Benchmark for LiYbW2O8 (P2/c)

Volume
- calculated, HSEsol: 11.69 Å³/atom
- calculated, B3LYP: 12.41 Å³/atom
- calculated, r²SCAN: 11.94 Å³/atom
- calculated, r2SCAN+rVV10: 11.74 Å³/atom
- calculated, revPBE+D3: 12.13 Å³/atom
- calculated, revPBE: 12.87 Å³/atom
- calculated, LDA: 11.45 Å³/atom
- calculated, PBE0: 12.05 Å³/atom
- calculated, BLYP: 12.92 Å³/atom
- calculated, HSE: 12.06 Å³/atom
- calculated, PBE+U: 12.46 Å³/atom
- calculated, RPBE: 12.99 Å³/atom
- calculated, GGA-PBE: 12.47 Å³/atom
- calculated, GGA-PBEsol: 11.91 Å³/atom
- measured: 11.82 Å³/atom (diffraction)

Density
- calculated, r²SCAN: 7.83 g/cm³
- measured: 7.89 g/cm³ (single crystal, X-ray density)